Simulation summary

Cd3GaCr8AsS15 (space group Pm) | r2SCAN meta-GGA | largest atom-resolved magnetic moment: 2.82 Bohr magnetons | saturation magnetisation μ_0M_s: 0.52 T | energetic preference for ferromagnetism over the lowest-lying alternative ordering: 4.8 meV per magnetic atom
BaHfAg4 (space group Cmmm) | r2SCAN meta-GGA | volume: 24.6 Å^3/atom
spinel Ni2LiO4 | r2SCAN meta-GGA (remark: the magnetic order is undecided) | magnetic moment per atom: 0.00 μB/atom
Co4Mn2Si(10-14) surface (space group R-3m, rhombohedral) | r2SCAN meta-GGA | vacuum work function: 4.01 eV
RhCoMn2Li2Sb2 (space group P-4m2, tetragonal) | r2SCAN meta-GGA | compression modulus: 110 GPa
MoCr2Mn2 (space group I4/mmm), (100) surface | r2SCAN+rVV10 | vacuum work function: 3.94 eV
ScMnCdHoO6 (space group Pm, monoclinic) | r2SCAN+U (remark: 4f levels left out) | calculated direct band gap: 1.24 eV
BaB6O (space group P4/mmm) | r2SCAN meta-GGA | calculated density: 3.95 g/cm^3 | ΔE vs. competing phases: 148 meV atom⁻¹ | cohesive energy per atom: 6.09 eV per atom | DOS at the Fermi level: 0.04 per eV per atom
VMn2F6 (space group P-31m, trigonal) | r2SCAN+U | compression modulus: 89 GPa
BiNbSe4 (space group P-1) | r2SCAN+rVV10 | magnetic moment per atom: 0.00 μB/atom
Ca3Cr2O7 (space group Cmc21) | r2SCAN+U | calculated density: 4.13 g/cm^3 | ΔE vs. competing phases: 34 meV atom⁻¹
Ac2Cu2O5 (space group Pbam) | r2SCAN linear response, Monte Carlo | Néel temperature from linear-response theory: 232 K
MoTaRhO7 (space group P2_12_12, orthorhombic) | r2SCAN+rVV10 | calculated density: 7.31 g/cm^3 | ΔE vs. competing phases: 1 meV atom⁻¹ | cohesive energy per atom: 6.19 eV per atom
BeFeMn2 (space group Imm2, orthorhombic) | r2SCAN meta-GGA | largest atom-resolved magnetic moment: 3.20 Bohr magnetons | saturation magnetisation μ_0M_s: 0.00 T | absolute spin polarisation at the Fermi level: 0.00 %
molybdenum tetrafluoride (MoF4) (space group I4/mmm, tetragonal) | r2SCAN+U+rVV10 | largest atom-resolved magnetic moment: 1.03 Bohr magnetons | saturation magnetisation μ_0M_s: 0.00 T | energetic preference for ferromagnetism over the lowest-lying alternative ordering: -34.9 meV per magnetic atom
ZrZnTe3 (space group C2/m, monoclinic) | r2SCAN+rVV10 | heat of formation: -0.72 eV per atom
MoBO3 (space group R-3c) | HSE06 hybrid DFT | calculated E_gap: 3.09 eV
TlAgRhMo2O3(PO4)3 (space group P21/m) | r2SCAN+U | calculated direct band gap: 1.22 eV
silver iodide (AgI) (space group F-43m, cubic) | r2SCAN meta-GGA | electronic part of the relative permittivity at the r²SCAN level: 4.63 [experimental value: electronic permittivity 4.9 (zincblende)]
RuGa2O5 (space group R-3m, rhombohedral) | r2SCAN meta-GGA (remark: the magnetic order is undecided) | magnetic moment per atom: 0.00 μB/atom
beta-germanium nitride (space group P6_3/m, hexagonal) | the RPA on the bulk modulus (on r2SCAN's orbitals) | bulk modulus K calculated within the RPA: 202 GPa [experimental value: bulk modulus 218 GPa (β)]
zinc-blende vanadium nitride (space group F-43m, cubic) | r2SCAN meta-GGA | largest atom-resolved magnetic moment: 0.99 Bohr magnetons | saturation magnetisation μ_0M_s: 0.00 T | absolute spin polarisation at the Fermi level: 0.00 % | energetic preference for ferromagnetism over the lowest-lying alternative ordering: -9 meV per magnetic atom
MgSc2O4 (space group Pnma) | r2SCAN meta-GGA | magnetic moment per atom: 0.00 μB/atom
LaPdCu2 (space group Cmcm) | r2SCAN+rVV10 | heat of formation: -0.37 eV per atom
Nb2HfO5 (space group P-1, triclinic) | PET-MAD, harmonic, on a structure that the potential relaxed and DFT didn't | wavenumber of the lowest-lying q = 0 optical phonon computed with an ML potential (negative for an unstable mode): 39 cm-1 | ω_max(Γ) (MLIP, no LO-TO splitting): 872 cm-1 | phonon ω_min over cell-doubling q (ML potential, < 0 if imaginary): 19 cm-1 | imaginary soft-mode frequency from an ML potential (most negative value, 0 if none): 0 cm-1 | highest phonon frequency from a machine-learned interatomic potential: 974 cm-1 | average phonon frequency from a machine-learning interatomic potential: 328 cm-1
HgCsF2 (space group P-4m2, tetragonal) | HSEsol | volume: 26.6 Å^3/atom
SnMg2GeP4 (space group Pc, monoclinic), light: 450, lifetime: 1, gap: HSE06, bands: semilocal | a photovoltaic cell's simulation (drift-diffusion, with HSE06's gap and AMSET on r2SCAN's bands) | PCE under a 450 nm laser: 50.9 % | V_oc under 450 nm laser irradiation: 1.63 V | short-circuit current per unit incident power under 450 nm laser illumination: 357 mA/W | fill factor (FF) under a 450 nm laser: 88 %
Al7MnTi8 (space group I4/mmm, tetragonal), double counting: fixed, kelvin: 600 | PBEsol+DMFT at 600 K with a fixed double counting, paramagnetic | DMFT gap in the paramagnetic phase: 0.0 eV | ratio of the DMFT effective mass to the band mass: 1.30 | Sommerfeld coefficient γ per formula unit from DMFT: 46.6 mJ/(mol K²) | largest screened local moment along one axis from paramagnetic DMFT: 0.40 Bohr magnetons | largest equal-time local moment along one axis in DMFT: 2.05 Bohr magnetons
AuMnTiP (space group P4/nmm, tetragonal) | r2SCAN+rVV10 | calculated E_gap: 0.00 eV
VMn (space group Pm-3m), no spin | r2SCAN meta-GGA | volume: 11.6 Å^3/atom [experimental value: VMn (Pm-3m): volume 12.19 Å³/atom (diffraction)]
Ti5Hf2 (space group R-3m, rhombohedral) | r2SCAN meta-GGA | ΔE vs. competing phases: 59 meV atom⁻¹ | DOS at the Fermi level: 0.68 per eV per atom
Nb2Sc3Ge3 (space group P6_3/mcm, hexagonal) | r2SCAN meta-GGA | heat of formation: -0.79 eV per atom